Simulation summary

Q: What does DFT-HSE06 give for a (110)-oriented surface of β-mercury sulfide [F-43m] (d_slab = 6.2 Å)?
A: The theoretical band gap Eg is 1.76 eV.
In the lab, HgS (F-43m) shows an optical gap of 0.54 eV (film, absorption edge from transmission and reflection).

Task: estimate the DFT-PBEsol result for a neutral missing F atom (V_F) in CsBe2BO3F2 [R32] (36-site supercell, all Δμ = 0 relative to the elemental phases).
Answer: energy of formation 6.66 eV

Q: What does SevenNet-0 (machine-learned potential) give for Be3Zn3S4Se2 [Cm]?
A: The cell volume per atom is 18.4 Å3/atom.

Q: What does r2SCAN+D3(BJ) give for Sr3Ca5 [I4/mmm]?
A: The Debye temperature (elastic) is 172.9 K.